Simulation summary

## In2GaP3 (I-4m2, #119), ε_biax = -3% in the (001) plane
r2SCAN results
remark: without LO-TO splitting
highest optical phonon frequency at Γ: 367 cm^-1

## rocksalt aluminum nitride
GW (G0W0@PBE) results
computed smallest direct gap: 7.286 eV
expt.: AlN (F-43m): smallest direct gap = 5.93 eV (film, spectroscopic ellipsometry)

## CoMn (Pm-3m, #221)
MEAM (force field) results
aggregate compressional wave velocity V_P: 5.148 km s⁻¹
transverse sound velocity v_t of the polycrystalline aggregate: 1.977 km s⁻¹
Debye temperature from elastic constants: 296.8 K

## MnZnTe2 (R3m)
PBE results
remark: not the ground state
maximum local spin moment: 4.220 μ_B